Formula & Space group & Case & measured & Theory & Remark & V/N [Å³/atom] \\
\hline
AlGa₃N₂P₂ & P3m1, no. 156 & (11-20) in-plane biaxial strain of +2% & - & PET-OMat-S (machine-learned potential) & - & 16.5 \\
hcp Ir & P6₃/mmc, no. 194 & (0001) in-plane biaxial strain of -1% & unstrained Ir (Fm-3m): volume = 14.15 Å³/atom (diffraction) & MEAM (force field) & - & 14.0 \\
hcp Y & - & - & volume = 33.01 Å³/atom (diffraction) & PBE+SOC & - & 32.8 \\
Zn₂Pb₂SeSTe₂ & P3m1, no. 156 & - & - & DFT-PBEsol & - & 32.1 \\
HfZr & Cmmm & at 3 GPa & - & RPBE & - & 22.5 \\
Pt6TiSi2 & P-6 & - & - & DFT-PBE & - & 15.3 \\
tetragonal Fe₂BaAs₂ & - & - & volume = 20.43 Å³/atom (293 K, diffraction) & DFT-PBE & doubtful & 20.0 \\
RbCdF3 & Pm-3m & -0.75% biaxial strain in the (110) plane & - & CHGNet 0.3.0+D3(BJ) (machine-learned potential) & - & 17.8 \\
YB₆ & Pm-3m, no. 221 & - & - & DFT-PBEsol & - & 9.7 \\
CdTe & P6₃/mmc, no. 194 & - & CdTe (F-43m): volume = 34.01 Å³/atom (diffraction) & DFT-PBE & - & 29.1 \\
NaLiSc2Te4 & P4/mmm & - & - & DFT-r2SCAN & - & 26.5 \\
ZnPtSe2 & P-3m1 & - & - & DFT-PBE & - & 19.7 \\
B20 CoSi & P2₁3, no. 198 & (001) in-plane biaxial strain of -1% & - & PET-OMat-S (machine-learned potential) & - & 10.7 \\
PtSn₂ZrSe₈ & C2/m, no. 12 & - & - & PET-OMAD-S (machine-learned potential) & - & 24.9 \\
MoP & P-6m2 & - & volume = 14.35 Å³/atom (diffraction) & DFT-r2SCAN & - & 14.4 \\
AuIn₂Sb₃ & P-3m1, no. 164 & - & - & revPBE+D3(BJ) & - & 25.6 \\